Calculated properties

In2GaAlSb4 (Amm2, No. 38) (+0.5% (001) biaxial strain) was studied in r2SCAN, where its unit-cell parameter a equals 4.519 Å, its b-axis length equals 9.028 Å, its c-axis lattice parameter equals 12.64 Å, its density equals 5.237 g/cm³, its average nearest-neighbor distance ⟨d_NN⟩ equals 2.724 Å and its smallest first-neighbour distance of antimony equals 2.689 Å.

Within r2SCAN, MnFePt2Ni4 (P-4m2, No. 115) is found to have a unit-cell parameter a of 3.690 Å, a c-axis lattice parameter of 14.65 Å, a density of 12.25 g/cm³ and an average nearest-neighbor distance ⟨d_NN⟩ of 2.586 Å.

ZrPtS4 (P2/m) (-1% biaxial strain in the (100) plane) was studied in r2SCAN+D3(BJ), where its unit-cell parameter a equals 5.821 Å, its b-axis length equals 3.579 Å, its c-axis lattice parameter equals 5.859 Å, its density equals 5.643 g/cm³, its average nearest-neighbor distance ⟨d_NN⟩ equals 2.442 Å and its smallest first-neighbour distance of zirconium equals 2.547 Å.

ZrNbSe3Te (Pm, No. 6) (+3% (001) biaxial strain) was studied in r2SCAN+rVV10, where its unit-cell parameter a equals 6.560 Å, its b-axis length equals 3.779 Å, its c-axis lattice parameter equals 12.55 Å, its density equals 5.856 g/cm³, its average nearest-neighbor distance ⟨d_NN⟩ equals 2.679 Å and its smallest first-neighbour distance of tellurium equals 2.813 Å.

In experiments on Zr5Si4 (P41212), the density is 5.682 g/cm³ (X-ray). Within r2SCAN, Zr5Si4 (R-3m) is found to have a unit-cell parameter a of 3.961 Å, a c-axis lattice parameter of 40.32 Å, a density of 5.169 g/cm³, an average nearest-neighbor distance ⟨d_NN⟩ of 2.659 Å, a smallest first-neighbour distance of silicon of 2.608 Å and a distance from silicon to the furthest atom in its first coordination sphere of 2.754 Å.

Within r2SCAN, V3Mo2 (R-3m) (+1.5% uniaxial strain along [11-20]) is found to have a unit-cell parameter a of 4.250 Å, a c-axis lattice parameter of 13.51 Å, a density of 8.053 g/cm³, an average nearest-neighbor distance ⟨d_NN⟩ of 2.585 Å, a smallest first-neighbour distance of vanadium of 2.579 Å and a distance from vanadium to the furthest atom in its first coordination sphere of 3.064 Å.

Within r2SCAN, MgHg5Te6 (P3m1, No. 156) (+1.5% [11-20] uniaxial strain) is found to have a unit-cell parameter a of 4.626 Å, a c-axis lattice parameter of 22.72 Å, a density of 6.992 g/cm³, an average nearest-neighbor distance ⟨d_NN⟩ of 2.836 Å, a smallest first-neighbour distance of magnesium of 2.807 Å and a distance from magnesium to the furthest atom in its first coordination sphere of 2.817 Å.

In experiments on unstrained NpSi2 (tetragonal, C_c (ThSi2 type), I41/amd), the density is 9.03 g/cm³ (calculated from lattice constants, X-ray). NpSi2 (neptunium disilicide) (C2/c, No. 15) (+1% (010) biaxial strain) was studied in PBEsol, where its unit-cell parameter a equals 5.542 Å, its b-axis length equals 5.462 Å, its c-axis lattice parameter equals 7.595 Å, its density equals 9.066 g/cm³, its average nearest-neighbor distance ⟨d_NN⟩ equals 2.510 Å and its smallest first-neighbour distance of neptunium equals 2.960 Å.

When TiCr2AlC2 (P63/mmc) at ambient pressure is measured, the density is 5.04 g/cm³ (ceramic). When TiCr2AlC2 (P63/mmc) at ambient pressure is measured, a = 2.926, c = 17.867 Å (295 K, powder X-ray diffraction). TiCr2AlC2 (chromium titanium aluminum carbide) (P63/mmc, No. 194) (under 5 GPa) was studied in PBEsol, where its unit-cell parameter a equals 2.850 Å, its c-axis lattice parameter equals 17.57 Å, its density equals 5.452 g/cm³, its average nearest-neighbor distance ⟨d_NN⟩ equals 2.082 Å, its smallest first-neighbour distance of aluminum equals 2.629 Å and its distance from aluminum to the furthest atom in its first coordination sphere equals 2.850 Å.

Within r2SCAN, La4Cu4O4SSe3 (P4mm) (+1.6% uniaxial strain along [110]) is found to have a unit-cell parameter a of 5.755 Å, a c-axis lattice parameter of 8.664 Å, a density of 6.614 g/cm³, an average nearest-neighbor distance ⟨d_NN⟩ of 2.393 Å, a smallest first-neighbour distance of lanthanum of 2.362 Å and a distance from lanthanum to the furthest atom in its first coordination sphere of 2.393 Å.

When C4H5NO3 (P212121) is measured, a = 7.276, b = 7.67, c = 8.947 Å (295 K, diffraction, on the paper's own axes). C4H5NO3 (P212121, No. 19) was studied in HSE06+D3, where its unit-cell parameter a equals 5.459 Å, its b-axis length equals 7.246 Å, its c-axis lattice parameter equals 12.16 Å, its density equals 1.589 g/cm³, its average nearest-neighbor distance ⟨d_NN⟩ equals 1.135 Å and its smallest first-neighbour distance of hydrogen equals 1.002 Å.

ordered PbS0.5Te0.5 (P4/mmm, No. 123) was studied in r2SCAN, where its unit-cell parameter a equals 4.449 Å, its c-axis lattice parameter equals 6.290 Å, its density equals 7.656 g/cm³, its average nearest-neighbor distance ⟨d_NN⟩ equals 3.145 Å and its shortest Pb–X distance (X any atom) equals 3.145 Å.